We ran HSE06 on Ca2ScRuO6 [C2/m] and found that its magnetic moment is 0.30 μB/atom.

When Rb₂KAg₃Sb₂ [R3̄m] (-1% equibiaxial strain in (101̄0)) is calculated with PET-OMat-S (machine-learned potential), the volume is 34.6 Å³/atom.

When CdN3 [P21/c] is calculated with PET-OMat-S+D3(BJ) (machine-learned potential), the shear modulus (Hill average) is 19.34 GPa, the Young's modulus (Hill average) is 50.32 GPa and the Poisson's ratio (Hill average) is 0.301.

When Cd₄Be₃S₆Se [R3m] is calculated with r2SCAN, the volume is 20.9 Å³/atom.

When TiPtTe4 [P2/m] is calculated with LDA, the density of states within about 0.2 eV of the Fermi level is 0.649 states/eV per atom.

We ran rev-vdW-DF2 on SbS₂ [C2/m] (+3% equibiaxial strain in (001)) and found that its hole mass (harmonic mean over directions) is 0.280 m_e, its energy relative to the unstrained cell is 12.78 meV/atom and its mean in-plane stress, positive in tension is 2.898 GPa.

When KTlInTiCl6 [R3] (+2% biaxial strain in the (11-20) plane, other dimensions held) is calculated with PBEsol, the magnetic moment is 0.10 μB/atom.

We ran HSE06 on Sc₄SnSb₂Se [I4̄2m] and found that its formation energy is -0.67 eV/atom.

We ran OFR2 on zinc-blende CdSe [F-43m] (+0.75% uniaxial strain along [111]) and found that its electron effective mass is 0.07 m_e. As measured, CdSe (F-43m) has an electron mass of 0.119 m_e (film, doped, 10.5 nm, 4.2 K, cyclotron resonance).

When FeTi₂Si₂ [P4/mbm] (+0.5% equibiaxial strain in (100)) is calculated with r2SCAN (remark: doubtful), the energy relative to the unstrained cell is 0.367 meV/atom and the mean in-plane stress, positive in tension is 1.179 GPa.

When HfZr2SiC4 [P3m1] is calculated with PBEsol, the electron effective mass is 0.51 m_e.

We ran HSE06 on Cd₇STe₆ [R3m] (+1% equibiaxial strain in (0001)) and found that its volume is 34.2 Å³/atom.

When UCuSn [P6₃/mmc] (+3% (0001) biaxial strain, out-of-plane dimension fixed) is calculated with PBEsol, the mean distance to the nearest neighbour is 2.818 Å, the shortest distance from Cu to its first shell of neighbours is 2.818 Å and the longest distance from Cu to its first shell of neighbours is 3.207 Å.

We ran PBEsol on Hf2ZrTiSi4 [Pm] and found that its density of states within about 0.2 eV of the Fermi level is 0.264 states/eV per atom.

We ran AM05 on FeAlGe [Pnma] (remark: doubtful: it includes the strain energy of another functional's geometry) and found that its formation energy is -0.22 eV/atom.

When Cu₂HgSiSTe₃ [Cm] is calculated with LDA, the calculated band gap is 0.00 eV.